CuLu (Pm3̄m, No. 221)
functional: DFT-r2SCAN
formation energy: -0.28 eV per atom

Tl₃Sc₅ (I4/mcm, No. 140)
functional: DFT-r2SCAN
formation energy: -0.37 eV per atom

SnNaP (R3m, No. 160)
functional: DFT-r2SCAN
net magnetization: 0.00 μB/atom

CaMgGaN (Pmmn)
functional: r2SCAN+rVV10
volume per atom: 18.2 A^3/atom

SnSrS₂ (Pm, No. 6)
functional: DFT-r2SCAN
net magnetization: 0.00 μB/atom

ScNaS₂ (Fd3̄m, No. 227), temperature: 300, bands: hse06, carriers: holes, doping: 19
functional: strained cells' stresses (r2SCAN)
longitudinal elastic modulus (AMSET input): 119 GPa

NbPd2 (Immm)
functional: r2SCAN+rVV10
formation energy: -0.44 eV per atom

RbInSn2F6 (Fm-3m)
functional: r2SCAN+rVV10
volume per atom: 20.0 A^3/atom

PdNiTe (Pnma, No. 62)
functional: DFT-r2SCAN
theoretical VBM–CBM gap: 0.00 eV

SnO (Fm3̄, No. 202)
functional: DFT-r2SCAN
net magnetization: 0.00 μB/atom

CrF₆ (R3̄, No. 148)
functional: r2SCAN+rVV10
formation energy: -2.17 eV per atom

PbPt₂Sb (P6̄m2, No. 187)
functional: DFT-r2SCAN
formation energy: -0.37 eV per atom

CuAuSe4 (P21/m)
functional: DFT-HSE06
theoretical VBM–CBM gap: 0.48 eV
experiment: optical gap = 0.52 eV (roughly, at room temperature, by diffuse reflectance)

La (R-3m)
functional: DFT (LDA)
formation energy: 0.00 eV per atom

BiSb (R-3m)
functional: DFT-r2SCAN
energy width of the hyperbolic regime: 0.00 eV
CIELAB chroma C*ab: 4
perceptual lightness L*: 86
a* value: -2
b* value: -4
minimum plasma energy over polarizations: 1.98 eV

TiSr₂GeO₆ (Fm3̄m, No. 225)
functional: DFT-r2SCAN
net magnetization: 0.00 μB/atom